NiPd6Al in Cmmm, #65 by DFT (r2SCAN) => main component Vzz of the EFG tensor at Ni -2.65 ×10²¹ V/m², EFG asymmetry parameter η at the Ni site 0.64, magnitude of e²qQ/h at the Ni site 10.4 MHz, position of the highest-frequency peak in the nickel NQR spectrum 5.52 MHz, main component Vzz of the EFG tensor at Al 2.04 ×10²¹ V/m², EFG asymmetry parameter η at the Al site 0.18
ScPtSn in P-62c by DFT (r2SCAN) => main component Vzz of the EFG tensor at Sc -2.29 ×10²¹ V/m², EFG asymmetry parameter η at the Sc site 0.57, magnitude of e²qQ/h at the Sc site 12.2 MHz, position of the highest-frequency peak in the scandium NQR spectrum 2.52 MHz, main component Vzz of the EFG tensor at Sn -10.1 ×10²¹ V/m², EFG asymmetry parameter η at the Sn site 0.78
IrSbTe in P213 by DFT (r2SCAN) => main component Vzz of the EFG tensor at Sb 33.2 ×10²¹ V/m², EFG asymmetry parameter η at the Sb site 0.00, magnitude of e²qQ/h at the Sb site 436 MHz, position of the highest-frequency peak in the antimony NQR spectrum 131 MHz, main component Vzz of the EFG tensor at Te 6.64 ×10²¹ V/m², EFG asymmetry parameter η at the Te site 0.00
SrPdZn4 in Pmma, #51 by DFT (r2SCAN) => main component Vzz of the EFG tensor at Sr 2.25 ×10²¹ V/m², EFG asymmetry parameter η at the Sr site 0.96, magnitude of e²qQ/h at the Sr site 16.6 MHz, position of the highest-frequency peak in the strontium NQR spectrum 2.55 MHz, main component Vzz of the EFG tensor at Pd 6.36 ×10²¹ V/m², EFG asymmetry parameter η at the Pd site 0.79
LaRhS3 in Pnma, #62 by DFT (r2SCAN) => main component Vzz of the EFG tensor at La -3.68 ×10²¹ V/m², EFG asymmetry parameter η at the La site 0.69, magnitude of e²qQ/h at the La site 18.3 MHz, position of the highest-frequency peak in the lanthanum NQR spectrum 3.73 MHz, main component Vzz of the EFG tensor at Rh -4.27 ×10²¹ V/m², EFG asymmetry parameter η at the Rh site 0.31
Sc3AuAl3Sn2 in P-62m by DFT (r2SCAN) => main component Vzz of the EFG tensor at Sc -0.12 ×10²¹ V/m², EFG asymmetry parameter η at the Sc site 0.84, magnitude of e²qQ/h at the Sc site 0.654 MHz, position of the highest-frequency peak in the scandium NQR spectrum 0.130 MHz, main component Vzz of the EFG tensor at Al -0.84 ×10²¹ V/m², EFG asymmetry parameter η at the Al site 0.76
VFe4Pd15 in P4/mmm, #123 by DFT (r2SCAN) => main component Vzz of the EFG tensor at V -1.97 ×10²¹ V/m², EFG asymmetry parameter η at the V site 0.00, magnitude of e²qQ/h at the V site 2.47 MHz, position of the highest-frequency peak in the vanadium NQR spectrum 0.530 MHz
TiNbIn in C2/m, #12 by DFT (r2SCAN) => main component Vzz of the EFG tensor at Ti 1.12 ×10²¹ V/m², EFG asymmetry parameter η at the Ti site 0.73, magnitude of e²qQ/h at the Ti site 6.68 MHz, position of the highest-frequency peak in the titanium NQR spectrum 1.35 MHz, main component Vzz of the EFG tensor at Nb 8.91 ×10²¹ V/m², EFG asymmetry parameter η at the Nb site 0.04
Ba5Pt2Ag in I4/mcm, #140 by DFT (r2SCAN) => main component Vzz of the EFG tensor at Ag -5.12 ×10²¹ V/m², EFG asymmetry parameter η at the Ag site 0.00
ZrPtAg in I4mm by DFT (r2SCAN) => main component Vzz of the EFG tensor at Zr 1.65 ×10²¹ V/m², EFG asymmetry parameter η at the Zr site 0.00, magnitude of e²qQ/h at the Zr site 7.01 MHz, position of the highest-frequency peak in the zirconium NQR spectrum 2.10 MHz, main component Vzz of the EFG tensor at Ag -3.75 ×10²¹ V/m², EFG asymmetry parameter η at the Ag site 0.00
hcp Mg in P63/mmc by DFT (r2SCAN) => main component Vzz of the EFG tensor at Mg 0.05 ×10²¹ V/m², EFG asymmetry parameter η at the Mg site 0.00, magnitude of e²qQ/h at the Mg site 0.220 MHz, position of the highest-frequency peak in the magnesium NQR spectrum 0.066 MHz [experiment: quadrupole coupling 0.324 MHz (for Mg, for ²⁵Mg, at 4.2 K, by nuclear magnetic resonance, on a polycrystal)]
Ni12AlAs3 in P4/mmm, #123 by DFT (r2SCAN) => main component Vzz of the EFG tensor at Al -0.08 ×10²¹ V/m², EFG asymmetry parameter η at the Al site 0.00, magnitude of e²qQ/h at the Al site 0.291 MHz, position of the highest-frequency peak in the aluminum NQR spectrum 0.087 MHz
Ta4FeNi in P4/mcc, #124 by DFT (r2SCAN) => main component Vzz of the EFG tensor at Ta 8.94 ×10²¹ V/m², EFG asymmetry parameter η at the Ta site 0.67, magnitude of e²qQ/h at the Ta site 685 MHz, position of the highest-frequency peak in the tantalum NQR spectrum 140 MHz, main component Vzz of the EFG tensor at Fe 0.29 ×10²¹ V/m², EFG asymmetry parameter η at the Fe site 0.00
AmSiF7 in P2_1, #4 by DFT (r2SCAN) => main component Vzz of the EFG tensor at Si -0.148 ×10²¹ V/m², EFG asymmetry parameter η at the Si site 0.72
Cs3OCl in Pnma by r2SCAN+rVV10 => main component Vzz of the EFG tensor at O 0.77 ×10²¹ V/m², EFG asymmetry parameter η at the O site 0.95, magnitude of e²qQ/h at the O site 0.475 MHz, position of the highest-frequency peak in the oxygen NQR spectrum 0.127 MHz, main component Vzz of the EFG tensor at Cl -0.86 ×10²¹ V/m², EFG asymmetry parameter η at the Cl site 0.84
Rh2PdSn4 in R-3m by DFT (r2SCAN) => main component Vzz of the EFG tensor at Rh -6.67 ×10²¹ V/m², EFG asymmetry parameter η at the Rh site 0.00, main component Vzz of the EFG tensor at Pd -11.0 ×10²¹ V/m², EFG asymmetry parameter η at the Pd site 0.00, magnitude of e²qQ/h at the Pd site 176 MHz, position of the highest-frequency peak in the palladium NQR spectrum 52.7 MHz